First-principles data

Bi₃V₃N₈ (No. 6); PET-OMat-S (machine-learned potential); average volume per atom: 16.3 Å3/atom
GeSiO₄ (No. 5), -1.2% uniaxial strain parallel to [100]; GGA-PBE; maximum first-shell O–neighbour separation r_max: 1.769 Å; average strain perpendicular to the loading direction: 0.212 %
Bi₂TiFeO₆ (No. 38); MACE-MPA-0 (machine-learned potential); lowest optical phonon frequency at Γ (imaginary shown as negative): 53.51 cm⁻¹
ZnCdNi₄O₈ (No. 216), ferromagnetic configuration; GGA-PBEsol; enthalpy of formation: -0.95 eV per atom
Cs₂NaAlH₆ (No. 225); GGA-PBEsol; average volume per atom: 15.2 Å3/atom
GaAlAsSb (No. 160); WC; calculated minimum direct energy gap: 0.354 eV
BiSb₃S₂Te₄ (No. 8), +1.6% uniaxial strain parallel to [100]; PBE0; calculated minimum direct energy gap: 0.880 eV
Ti₂RuCu (No. 99); GGA-PBEsol; lowest optical phonon frequency at Γ (imaginary shown as negative): 152.2 cm⁻¹
Cs₄HgNi₃F₁₂ (No. 166); GGA-PBEsol; maximum spin magnetic moment on a single atom: 1.662 μB
In5PNSb3 (R3m); PET-MAD-S 1.6 (machine-learned potential); enthalpy of formation: -0.01 eV per atom
AlB2-type hafnium diboride (No. 191), pressurized to 16 GPa; MS2; average volume per atom: 9.2 Å3/atom; vs experiment: HfB2 (P6/mmm) at ambient pressure: volume = 9.90 Å³/atom (diffraction)
CoPt₂Ni₂Si₄ (No. 156); MACE-MPA-0 (machine-learned potential); enthalpy of formation: -0.35 eV per atom
SnCdGe₂As₄ (No. 8); GGA-PBEsol; mass density: 5.750 g/cm3; average nearest-neighbor distance: 2.580 Å; lattice parameter along the a axis: 12.05 Å; lattice constant b: 5.741 Å; unit-cell edge length c: 6.596 Å; lattice angle β of the conventional cell: 121.2 °
Ga2NP (P3m1); LDA (remark: without LO-TO splitting); highest-frequency Γ mode without LO–TO splitting: 574 cm⁻¹
alpha-PbO2-type tin dioxide; PET-OMat-S (machine-learned potential); average volume per atom: 12.4 Å3/atom; vs experiment: SnO2 (P42/mnm): volume = 11.91 Å³/atom (diffraction)
Bi₂AlFeO₆ (No. 38); RPBE; net spin moment: 0.50 Bohr magnetons per atom
In₃As₂P (No. 156); LDA; enthalpy of formation: -0.20 eV per atom
Co₃Ni₂Ru (No. 164); rev-vdW-DF2; enthalpy of formation: 0.10 eV per atom
Cd2MnZnTe4 (Cm); SevenNet-0+D3(BJ) (machine-learned potential); lowest optical phonon frequency at Γ (imaginary shown as negative): 28.08 cm⁻¹
rhombohedral CsGeCl3 (R3m), -1.5% biaxial strain in the (0001) plane; GGA-PBE; average volume per atom: 33.2 Å3/atom
InAlP₂ (No. 115); GGA-PBE; G_VRH: 38.32 GPa; Young's modulus (Voigt–Reuss–Hill average): 97.48 GPa; stiffness matrix element C11: 131.1 GPa; stiffness matrix element C12: 30.10 GPa; stiffness matrix element C13: 53.82 GPa
tetragonal thallium indium diselenide (No. 140); r²SCAN (remark: without LO-TO splitting); highest-frequency Γ mode without LO–TO splitting: 232 cm⁻¹
ZrHfCN (No. 160), cell parameters taken from ZrTaCN; GGA-PBE; N(E) within ~0.2 eV of EF: 0.231 states/eV per atom; Fermi-surface average of vF: 8.672 10⁵ m/s
MgBa₂TeO₆ (No. 225); GGA-PBE; enthalpy of formation: -2.30 eV per atom
AlCu (No. 221); LDA; enthalpy of formation: -0.17 eV per atom; vs experiment: AlCu (C2/m): formation enthalpy = -9.8 kcal/mol (298 K)
Al2AsSb (R3m), +1.6% biaxial strain in the (0001) plane, other dimensions held; r²SCAN; calculated band gap Eg: 0.66 eV
Nb6WC2N5 (P3m1), +1.5% biaxial strain in the (0001) plane, other dimensions held; PW91; N(E) within ~0.4 eV of EF: 0.307 states/eV per atom
Cu₂InGaO₄ (No. 12), -1% uniaxial strain parallel to [001]; r2SCANh+D4; calculated minimum direct energy gap: 1.843 eV
SnGeO4 (Cmmm), -3% biaxial strain in the (010) plane; GGA-PBE (remark: without LO-TO splitting); highest-frequency Γ mode without LO–TO splitting: 822 cm⁻¹
MnFeP2Se6, sheet, on the lattice of MnFeP2S6; GGA-PBEsol; valence band maximum below the vacuum level: 4.55 eV
carbon (C) (No. 227), -1.5% biaxial strain parallel to (001), zero out-of-plane strain; GGA-PBE; average electron effective mass: 0.40 mₑ; vs experiment: unstrained C (diamond, Fd-3m): electron mass = 0.386 m_e (single crystal, conductivity, time-resolved cyclotron resonance)
Rb2ThF6 (P-62m), on the lattice of K2ThF6; r²SCAN; total (electronic + ionic) dielectric constant: 6.7